First-principles data

[vdW-DF3-opt2] Pb₃Zr₅ in P6₃/mcm, no. 193: lattice parameter along the a axis = 8.594 Å, c = 5.828 Å; vs experiment: a = 8.53 Å (Mn5Si3 type)
[PBE+D3] ZrCuRbS₃ in Cmcm, no. 63: lattice parameter along the a axis = 3.722 Å, unit-cell parameter b = 14.515 Å, c = 9.726 Å; vs experiment: a = 3.76 Å (single crystal, 293 K, single-crystal X-ray diffraction, on the paper's own axes)
[MS2] Pd2Al in Pnma: lattice parameter along the a axis = 5.387 Å, unit-cell parameter b = 4.051 Å, c = 7.789 Å
[revPBE] NaI in Fm-3m: optical dielectric constant = 3.14; vs experiment: electronic permittivity = 2.96 (squared refractive index extrapolated from visible to infinite wavelength)
[MS2] TiB in Pnma: lattice parameter along the a axis = 6.099 Å, unit-cell parameter b = 3.038 Å, c = 4.542 Å; vs experiment: a = 6.12, b = 3.06, c = 4.56 Å (diffraction, on the paper's own axes)
[r²SCAN+rVV10] ZnWO4 in P2/c (remark: the highest of several in any direction): LO phonon frequency at Γ = 901 cm-1
[DFT-PBE] CeNaP₂Se₆ in P2₁/c, no. 14: E_f = -0.76 eV per atom
[OFR2] CdSb in Pbca, no. 61: atomic volume = 28.5 Å^3/atom; vs experiment: volume = 28.46 Å³/atom (diffraction)
[LAK, Reuss's bound, as under hydrostatic pressure] KAl3(SO4)2(OH)6 in R-3m: compression modulus = 64 GPa
[DFT-PBE] ZnNa₂Ge₂Se₆ in I4/mcm, no. 140: E_f = -0.62 eV per atom
[RPBE] trippkeite (CuAs₂O₄) (remark: it relaxed far from the starting structure): calculated smallest valence-to-conduction band separation at the same k-point = 1.11 eV
[HSE06+D3] In₃Lu₅ in P6₃/mcm, no. 193: atomic volume = 26.0 Å^3/atom
[vdW-DF2] aragonite-type SrCO₃: compression modulus = 60 GPa; vs experiment: bulk modulus = 59 GPa (strontianite (aragonite type), single crystal, 298 K, adiabatic, from single-crystal stiffnesses, Brillouin spectroscopy)
[DFT (LDA)] CuHo₂BaO₅ in Pnma, no. 62: optical dielectric constant = 8.74
[DFT (r2SCAN)] Cd12Ge17B8O58 in P-4: E_f = -1.89 eV per atom
[DFT (r2SCAN)] zircon-type ZrSiO₄: E_f = -3.43 eV per atom; vs experiment: formation enthalpy = -2033.4 kJ/mol (zircon, 298 K)
[r²SCAN+D3] rock-salt BaSe in Fm-3m, no. 225 (remark: without LO-TO splitting): ω_max(Γ) = 110 cm-1; vs experiment: highest zone-centre phonon = 100 cm⁻¹ (infrared reflection TO mode)
[r²SCAN+D4] Cs₂Ba₃P₄O₁₄ in P2₁2₁2₁, no. 19: lattice parameter along the a axis = 8.995 Å, unit-cell parameter b = 9.573 Å, c = 18.737 Å; vs experiment: a = 9.017, b = 9.606, c = 18.689 Å (296 K, diffraction, on the paper's own axes)
[revPBE+D3] TeCl₄ in C2/c, no. 15: E_f = -0.74 eV per atom; vs experiment: formation enthalpy = -312.84 kJ/mol (298.15 K, heat of solution)
[r²SCANh] alpha-Dy₂S₃: atomic volume = 21.4 Å^3/atom; vs experiment: volume = 21.38 Å³/atom (diffraction)
[r²SCAN with independent particles and r²SCAN's gap, at long wavelengths] Li₂GeO₃ in Cmc2₁, no. 36, at the r2SCAN geometry: index of refraction = 1.73, optical anisotropy Δn = 0.0309; vs experiment: refractive index = 1.73 (orthorhombic, at 589 nm, single value)
[RPBE] chalcopyrite AlCuS₂: atomic volume = 19.4 Å^3/atom; vs experiment: volume = 18.57 Å³/atom (diffraction)
[r²SCAN-L] BiPS₄ in Ibca, no. 73: E_f = -0.37 eV per atom
[PBEsol with ACBN0's U's] Hg₃Bi₂S₂Cl₈ in C2/m, no. 12, r2SCAN+rVV10 optimized structure: calculated E_gap = 3.53 eV; vs experiment: band gap = 3.26 eV (optical measurement)